rev-vdW-DF2 run on SnSiO4 (Cmmm) finished: volume per atom = 10.2 Å^3/atom
MACE-MPA-0 (machine-learned potential) run on rhombohedral LiAgF2 (R-3m, no. 166), -1% uniaxial strain along [1-100] finished: volume per atom = 12.6 Å^3/atom
PBE run on orthorhombic TaSnS4 (Cmmm, no. 65), at 3 GPa finished: volume per atom = 22.0 Å^3/atom
MACE-MPA-0 (machine-learned potential) run on Hf2ZrSiO8 (I-4m2) finished: volume per atom = 12.3 Å^3/atom
r2SCAN run on hexagonal HfSiC2 (P63mc, no. 186) finished: volume per atom = 13.1 Å^3/atom
PBE run on monoclinic Hf3SnO8 (P2/m, no. 10), at 3 GPa finished: volume per atom = 12.5 Å^3/atom
r2SCAN run on tetragonal In5Bi3 (I4/mcm, no. 140), at 1 GPa finished: volume per atom = 28.3 Å^3/atom
PBE run on M'-type YTaO4 finished: volume per atom = 12.5 Å^3/atom; vs measured: volume = 12.21 Å³/atom (diffraction)
PBEsol run on Ba2ZnTeO6 (Fm-3m), -2% biaxial strain in the (001) plane finished: volume per atom = 13.3 Å^3/atom
PET-OMAD-S (machine-learned potential) run on MgPbAs2 (P3m1) finished: volume per atom = 28.9 Å^3/atom
PBE run on TiSi5C6 (P3m1) finished: volume per atom = 10.9 Å^3/atom
PBE+D3(BJ) run on hexagonal Mo2SSe3 (P-6m2, no. 187), -0.5% biaxial strain in the (0001) plane finished: volume per atom = 18.9 Å^3/atom
SevenNet-l3i5 (machine-learned potential) run on Ni9Sn2Sb (I4/mmm), -1.5% uniaxial strain along [100] finished: volume per atom = 12.9 Å^3/atom
PET-MAD-S 1.6 (machine-learned potential) run on cubic Ni4N (P-43m, no. 215), +1% biaxial strain in the (001) plane finished: volume per atom = 10.5 Å^3/atom
SevenNet-0 (machine-learned potential) run on hexagonal BaTiO3 (P63/mmc, no. 194) finished: volume per atom = 15.4 Å^3/atom; vs measured: BaTiO3 (R3m): volume = 12.84 Å³/atom (diffraction)
PBE+U run on monoclinic V4BiO10 (C2/m, no. 12) finished: volume per atom = 12.8 Å^3/atom
MACE-MPA-0 (machine-learned potential) run on monoclinic Pd2Ni2GeSi3 (Pm, no. 6), -1.2% biaxial strain in the (010) plane finished: volume per atom = 13.8 Å^3/atom
PBEsol run on monoclinic Ta4WMo3N8 (C2/m, no. 12), +0.75% biaxial strain in the (010) plane finished: volume per atom = 10.3 Å^3/atom
revPBE run on EuGe2-type CaSi2 (P-3m1, no. 164) finished: volume per atom = 21.9 Å^3/atom; vs measured: volume = 22.25 Å³/atom (diffraction)
PBEsol run on hexagonal LiNi2Tl (P63/mmc, no. 194) finished: volume per atom = 14.1 Å^3/atom
LDA run on cubic Al2CdS4 (Fd-3m, no. 227), at 1.5 GPa finished: volume per atom = 18.5 Å^3/atom; vs measured: Al2CdS4 (I-4) at ambient pressure: volume = 22.82 Å³/atom (diffraction)
PBE run on orthorhombic TiWSi4 (Amm2, no. 38) finished: volume per atom = 14.2 Å^3/atom
MACE-MPA-0 (machine-learned potential) run on cubic Cs3AlF6 (Fm-3m, no. 225) finished: volume per atom = 21.0 Å^3/atom; vs measured: volume = 20.26 Å³/atom (diffraction)
MACE-MPA-0+D3(BJ) (machine-learned potential) run on rhombohedral TlGaSeTe (R3m, no. 160) finished: volume per atom = 29.9 Å^3/atom